DFT results

Ti2Pt2GeSi (R3m) by GGA-PBEsol -> elastic modulus C13 113.6 GPa, elastic modulus C33 294.1 GPa, elastic modulus C44 60.74 GPa, polycrystalline Poisson's ratio ν (Hill average) 0.326, isotropic aggregate VP 5.264 km s⁻¹, transverse sound velocity vt of the polycrystalline aggregate 2.677 km s⁻¹
indium(III) phosphide (InP) by LDA -> calculated largest energy gap near the Fermi level 0.362 eV, calculated occupied-unoccupied gap 0.362 eV [expt.: band gap 1.42 eV (Varshni fit to 0 K)]
YNi3Rh2 (P6/mmm, no. 191) by GGA-PBEsol -> density of states within about 0.4 eV of the Fermi energy 1.375 states/eV per atom, spin polarization near the Fermi level -8.37 %, largest local spin magnetic moment μ_spin 0.174 Bohr magnetons
Al6O (R-3m) by MACE-MPA-0 (machine-learned potential) -> mean atomic volume 21.7 A^3/atom
Y2CaSe4 (Fd-3m, no. 227) by GGA-PBE -> formation energy -1.90 eV atom⁻¹
antifluorite magnesium germanide by HSE06+D3(BJ) -> calculated energy gap 0.55 eV [expt.: band gap 0.57 eV (optical indirect gap)]
TaNbO5 (010) (P21/m, no. 11), 7.7 Å thick by GGA-PBEsol -> CBM depth below vacuum 4.04 eV
gallium(III) phosphide (GaP), (110) facet, 7.7 Å thick by MS2 -> CBM depth below vacuum 4.19 eV [expt.: electron affinity 3.74 eV ((110) face, photoemission ionisation energy less the band gap)]